Simulation summary

We ran DFT-PBE on KLiH2Te2 (Pm) (uniaxially strained by +1.6% along [001]) and found that its average electron effective mass is 0.53 m_0. When La3FeAl2O9 (P4/mmm) is calculated with DFT-PBE, the near-Fermi-level density of states (DOS, window half-width ≈ 0.4 eV) is 0.194 states/eV per atom and the spin polarization near EF is -57.93 %. We ran CHGNet 0.3.0 (machine-learned potential) on L12 Pt3Ga and found that its G_VRH is 14.35 GPa, its Young's modulus E in the Hill approximation is 42.08 GPa, its elastic constant C11 is 232.6 GPa, its elastic constant C12 is 199.3 GPa, its elastic constant C44 is 12.99 GPa and its Hill-averaged Poisson ratio is 0.467. When LiGaSe2 (R3m) (shear strain of +2.4% between the [1-100] and [0001] directions) is calculated with DFT-PBE, the strain energy is 0.440 meV per atom and the τ_shear is 0.233 GPa. When CuZr (Pm-3m) (uniaxially strained by +0.8% along [110]) is calculated with DFT-PBEsol (remark: doubtful), the uniaxial tensile stress (negative in compression) is 0.325 GPa. We ran PBE+D3(BJ) on Bi3SbTe6 (Pm) ((001) in-plane biaxial strain of +4.5%, no out-of-plane cell relaxation) and found that its average nearest-neighbour interatomic distance is 3.115 angstrom, its shortest Sb nearest-neighbour distance is 3.008 angstrom and its first-shell Sb bond distance (max.) is 3.307 angstrom. When Sc2GeTe4 (R3m) is calculated with DFT (LDA), the near-Fermi-level density of states (DOS, window half-width ≈ 0.2 eV) is 0.228 states/eV per atom. We ran DFT (LDA) on TaMoS4 (P-3m1) and found that its theoretical electronic band gap is 0.00 eV. When CoPtPdZn (Pmm2) is calculated with DFT (r2SCAN), the density of states at the Fermi level is 0.394 states/eV per atom, the Fermi-surface average of vF is 5.864 10⁵ m/s, the spin polarization near EF is -39.64 % and the maximum atom-resolved spin moment is 2.216 Bohr magnetons. We ran DFT (r2SCAN) on AuBi2Sb2 (Aea2) and found that its near-Fermi-level density of states (DOS, window half-width ≈ 0.2 eV) is 0.411 states/eV per atom. When silver subfluoride (Ag2F) is calculated with SevenNet-0 (machine-learned potential), the cell volume per atom is 15.6 A^3/atom. Measurements on it find a volume of 14.56 Å³/atom (diffraction). When Sc3In2GaN6 (P3m1) is calculated with DFT-PBEsol, the average electron effective mass is 0.36 m_0.